Calculated properties

We ran rev-vdW-DF2 on a free-standing 2D crystal of ZrSSe (P-3m1, trigonal) (3-layer-thick film) and found that its electron affinity is 5.41 eV.

When a free-standing 2D crystal of HfSeS (Cm, monoclinic) (2-layer-thick film) is calculated with HSE06@PBE, the theoretical band gap is 1.72 eV.

We ran SevenNet-l3i5 (machine-learned potential) on SnHf3O8 (Immm) and found that its energy of formation is -3.05 eV per atom.

When BaPbSn2O6(100) (I-42m, tetragonal) (film thickness 5.8 Å) is calculated with DFT (PBEsol) (remark: doubtful: it includes the strain energy of another functional's geometry), the surface energy is 0.85 J/m².

When IrRhAl2(110) (P4/mmm, tetragonal) (film thickness 6.3 Å) is calculated with DFT (PBEsol), the surface energy is 2.19 J/m².

We ran DFT (PBEsol) on LiFe6Ge4(0001) (R-3m, rhombohedral) (film thickness 19.2 Å) and found that its surface energy is 1.76 J/m².

We ran SevenNet-0+D3(BJ) (machine-learned potential) on InGaSSe (P-6m2, hexagonal) and found that its bulk modulus is 34 GPa.

We ran DFT (PBEsol) on a free-standing 2D crystal of As2Se3 (diarsenic triselenide) and found that its electron affinity is 3.83 eV.

When AlInO3(11-20) (R3c, rhombohedral) (film thickness 5.2 Å) is calculated with DFT (PBEsol), the mean distance to the nearest neighbour is 1.912 Å, the distance between the film's outermost nuclei is 4.343 Å and the shortest distance between two atoms is 1.833 Å.

We ran MACE-MPA-0+D3(BJ) (machine-learned potential) on a neutral Al-site vacancy (site 2 of 3) in LuAl3O6 (Cm, monoclinic) (30-atom simulation cell, with respect to the elemental phases) and found that its defect formation energy is 11.90 eV.

We ran HSE06 hybrid DFT on In3P2Sb(010) (Imm2, orthorhombic) (film thickness 12.9 Å) and found that its theoretical smallest direct gap is 1.147 eV.

We ran SevenNet-0 (machine-learned potential) on a neutral Ge vacancy in a sheet of GeBi2Te4 (under +1% of biaxial strain in its plane, 28-atom cell, from the pure elements) and found that its defect formation energy is 0.74 eV.

We ran DFT (PBEsol) on Ca4AsSbO(100) (I4mm, tetragonal) (film thickness 6.8 Å) and found that its mean distance to the nearest neighbour is 2.542 Å, its distance between the film's outermost nuclei is 5.031 Å and its shortest distance between two atoms is 2.268 Å.

We ran DFT (PBE) on CdO (Fm-3m) (remark: doubtful) and found that its shear modulus (Hill average) is 43.15 GPa, its Young's modulus (Hill average) is 116.2 GPa, its elastic constant C11 is 178.6 GPa, its elastic constant C12 is 99.59 GPa, its elastic constant C44 is 45.77 GPa and its Poisson's ratio (Hill average) is 0.346.

We ran HSE06 hybrid DFT on a free-standing 2D crystal of CdPSe3 (R-3, rhombohedral) (1-layer) and found that its theoretical smallest direct gap is 2.653 eV.

We ran HSE06 hybrid DFT on F substituting for O in ThO2 (Fm-3m) (1 in 16) and found that its theoretical widest gap near the Fermi level is 5.556 eV, its theoretical gap between filled and empty levels is 0.000 eV, its net spin moment of the cell is 1 μB and its largest spin moment on one atom is 0.032 μB. In experiments on undoped ThO2 (fluorite (cubic), Fm-3m), the band gap is 5.4 eV (single crystal, spectroscopic ellipsometry).

When LaCuGe(11-20) (P6_3/mmc, hexagonal) (film thickness 6.4 Å) is calculated with DFT (PBEsol), the surface energy is 1.44 J/m².

When beta-sodium tetrathioantimonate(001) (film thickness 10.7 Å) is calculated with DFT (PBEsol), the theoretical smallest direct gap is 2.019 eV.

When a neutral O-site vacancy (site 4 of 4) in ordered Mg0.875Zn0.125O (C2/m, monoclinic) (calculated in a cell of 32 atoms) is calculated with DFT (PBE), the mean outward shift of the defect site's first shell of neighbours is -0.019 Å and the largest shift of a host atom is 0.524 Å.

When the (11-20) surface of CdHgS2 (P3m1) (6.2 Å film) is calculated with rev-vdW-DF2, the surface energy is 0.40 J/m².

When Al substituting for Hg in Cd2HgS2Se (P3m1) (1 in 4) is calculated with DFT (PBE), the lattice constant a is 4.258 Å, the lattice constant c is 10.44 Å, the mean distance from the doped site to its 4 nearest neighbours is 2.409 Å and the change in volume per atom is -1.046 %.

We ran DFT (PBEsol) on a neutral P-on-Ga antisite in GaAlPSb (Pmm2) (32-atom cell) and found that its theoretical widest gap near the Fermi level is 0.223 eV and its theoretical gap between filled and empty levels is 0.223 eV.

When face-centered cubic ytterbium(001) (film thickness 21.5 Å) is calculated with r2SCAN meta-GGA, the work function is 2.60 eV. Experimentally, Yb (Fm-3m) has a work function of 2.5 eV (thermionic).

When FeCo2(0001) (P-3m1, trigonal) (film thickness 6.2 Å) is calculated with DFT (PBE), the density of states within about 0.2 eV of the Fermi level is 1.105 states/eV per atom, the spin polarisation near the Fermi level is -68.93 % and the largest spin moment on one atom is 2.513 μB.